Calculated properties

Q: What does PBEsol give for monoclinic Cs₂Ge₂Se₅ (space group #14) (remark: without LO-TO splitting)?
A: The top optical phonon is 322 cm-1.

Task: estimate the PBEsol result for rutile MgF2 (space group P42/mnm) (-3% biaxial strain in the (001) plane) (remark: without LO-TO splitting).
Answer: top optical phonon 549 cm-1
When unstrained MgF2 (rutile, P42/mnm) is measured, the highest zone-centre phonon is 511.2 cm⁻¹ (single crystal, 300 K, Raman spectroscopy).

Q: What does PET-MAD-S 1.6+D3(BJ) (machine-learned potential) give for C14H4I6N4 (space group P-1) (remark: without LO-TO splitting)?
A: The top optical phonon is 3184 cm-1.

Q: What does MACE-MPA-0 (machine-learned potential) give for monoclinic Y₂CuAgSe₄ (space group #6) (remark: without LO-TO splitting)?
A: The top optical phonon is 210 cm-1.

Task: estimate the PET-OMat-S (machine-learned potential) result for tetragonal MgBeSe₂ (space group #122) (remark: without LO-TO splitting).
Answer: top optical phonon 491 cm-1

Q: What does MACE-MPA-0 (machine-learned potential) give for ZrCrGaC (space group P3m1) (remark: without LO-TO splitting)?
A: The top optical phonon is 518 cm-1.

Task: estimate the SevenNet-0 (machine-learned potential) result for rhombohedral Hg₃Pb₄S₃Se₄ (space group #160) (remark: without LO-TO splitting).
Answer: top optical phonon 195 cm-1

Q: What does PET-MAD-S 1.6+D3(BJ) (machine-learned potential) give for chalcopyrite AuInSe₂ (remark: without LO-TO splitting)?
A: The top optical phonon is 211 cm-1.

Task: estimate the PET-OMat-S (machine-learned potential) result for orthorhombic Na₂SnS₂Te (space group #44) (remark: without LO-TO splitting).
Answer: top optical phonon 359 cm-1

Task: estimate the MACE-MPA-0 (machine-learned potential) result for monoclinic Cd₃SbBr₃ (space group #6) (remark: without LO-TO splitting).
Answer: top optical phonon 177 cm-1

Q: What does HSE06 give for cubic CuPtAgAl (space group #216) (remark: without LO-TO splitting)?
A: The top optical phonon is 219 cm-1.

Task: estimate the rVV10 result for C12H12S4 (space group P21/c) (remark: without LO-TO splitting).
Answer: top optical phonon 3025 cm-1